We ran DFT (PBEsol) on AgMgNiY<sub>2</sub> [Cmmm, no. 65] (+1.5% biaxial strain in the (100) plane) and found that its energy relative to the unstrained cell is 3.407 meV/atom and its mean in-plane stress, positive in tension is 1.669 GPa.
We ran WC on GeHf<sub>3</sub>O<sub>8</sub> [Immm, no. 71] and found that its hole mass (harmonic mean over directions) is 1.820 m_e.
We ran PBEsol+D3(BJ) on 3C-CSi (at 6 GPa) and found that its mean electronic relative permittivity is 6.937, its long-wavelength refractive index (mean over directions) is 2.634 and its birefringence (extraordinary less ordinary index) is 0.000. When CSi (3C, F-43m) at ambient pressure is measured, the electronic permittivity is 6.52 (index squared extrapolated to zero photon energy, refractive index extrapolation). When CSi (moissanite, P63mc) at ambient pressure is measured, the size of the birefringence is 0.043 (synthetic). When CSi (β, F-43m) at ambient pressure is measured, the refractive index is 2.647 (at 589 nm).
We ran WC on NiSi [Pmmn, no. 59] (+1.2% uniaxial strain along [010]) and found that its density of states within about 0.2 eV of the Fermi level is 0.274 states/eV per atom and its mean Fermi velocity is 5.746 10⁵ m/s.
When Al<sub>2</sub>CdO<sub>6</sub>Sn [P-3m1, no. 164] (+1.5% biaxial strain in the (0001) plane) is calculated with PBE0, the calculated smallest direct gap is 1.025 eV.
When TaMoN2 [P-3m1] (on the lattice of VMoN2) is calculated with DFT (PBE), the density of states within about 0.2 eV of the Fermi level is 0.338 states/eV per atom and the mean Fermi velocity is 6.869 10⁵ m/s.
When Al<sub>4</sub>SSe<sub>2</sub>Te [P3m1, no. 156] is calculated with PBE+D3(BJ), the lattice constant a is 3.770 Å, the lattice constant c is 16.35 Å, the density is 3.512 g/cm³, the mean distance to the nearest neighbour is 2.471 Å, the shortest distance from Te to its first shell of neighbours is 2.605 Å and the longest distance from Te to its first shell of neighbours is 2.605 Å.
When O<sub>9</sub>SnSr<sub>3</sub>Ti<sub>2</sub> [P4/mmm, no. 123] (+2.4% uniaxial strain along [100]) is calculated with DFT (PBE) (remark: doubtful), the hole mass (harmonic mean over directions) is 1.211 m_e.
When N<sub>5</sub>Ti<sub>4</sub>W [Immm, no. 71] is calculated with SevenNet-0 (machine-learned potential), the bulk modulus is 301 GPa.
We ran DFT (PBEsol) on ordered Si<sub>0.5</sub>Ge<sub>2.5</sub>N<sub>4</sub> [Pm, no. 6] (remark: doubtful) and found that its hole mass (harmonic mean over directions) is 7.286 m_e.
We ran DFT (PBE) on B1 BaSe (remark: without LO-TO splitting) and found that its highest zone-center phonon is 100 cm-1. As measured, it has a highest zone-centre phonon of 100 cm⁻¹ (infrared reflection TO mode).
When Pb2ZrGeO6 [Amm2] is calculated with SevenNet-l3i5 (machine-learned potential), the bulk modulus is 78 GPa.